[r²SCAN+rVV10] rhombohedral Rh2RuAl4 (space group R3m) (remark: doubtful: the average over energy may be far from the value at the Fermi level itself, and can even change the other way): density of states within about 0.2 eV of the Fermi level = 0.579 states/eV per atom
[HSE] orthorhombic HfMoWN3 (space group Imm2), 2.5 GPa: density of states within about 0.2 eV of the Fermi level = 0.372 states/eV per atom
[r²SCAN+D3(BJ)] beta-GaS, [11-20], [1-100] shear strain component = +4.5%: calculated smallest direct gap = 2.201 eV; vs experiment: unstrained GaS (hexagonal layered, P63/mmc): smallest direct gap 3.1 eV
[rev-vdW-DF2] BP (space group P63/mmc), +1.5% biaxial strain in the (0001) plane: volume = 17.8 Å³/atom; vs experiment: unstrained BP (F-43m): volume 11.77 Å³/atom (diffraction)
[LAK] orthorhombic Zr2PdSi2 (space group Immm): calculated band gap = 0.00 eV
[rev-vdW-DF2] monoclinic SnMo3SSe7 (space group Pm): density of states within about 0.4 eV of the Fermi level = 0.274 states/eV per atom
[r²SCAN-L] tetragonal B7NP6 (space group I-4m2): mean electron mass = 0.36 m_e
[EAM (force field)] Ta3W3Mo2 (space group Immm), -2.4% uniaxial strain along [001]: energy relative to the unstrained cell = 8.700 meV/atom, uniaxial stress, positive in tension = -6.943 GPa
[DFT-LDA] triclinic C4H8N3O4As (space group P1) (remark: doubtful): hole mass (harmonic mean over directions) = 4.914 m_e
[DFT-LDA] tetragonal Pb3Hg2S4Se (space group I-4m2) (remark: doubtful): hole mass (harmonic mean over directions) = 0.786 m_e
[vdW-DF-cx] tetragonal NaAu5Zn (space group I-4m2) (remark: doubtful: it includes the strain energy of another functional's geometry): energy of formation = -0.16 eV/atom
[PBEsol+D3(BJ)] trigonal CdHgSSe (space group P3m1), -2.4% equibiaxial strain in (0001): lowest optical phonon at the zone centre (negative if imaginary) = 13.06 cm⁻¹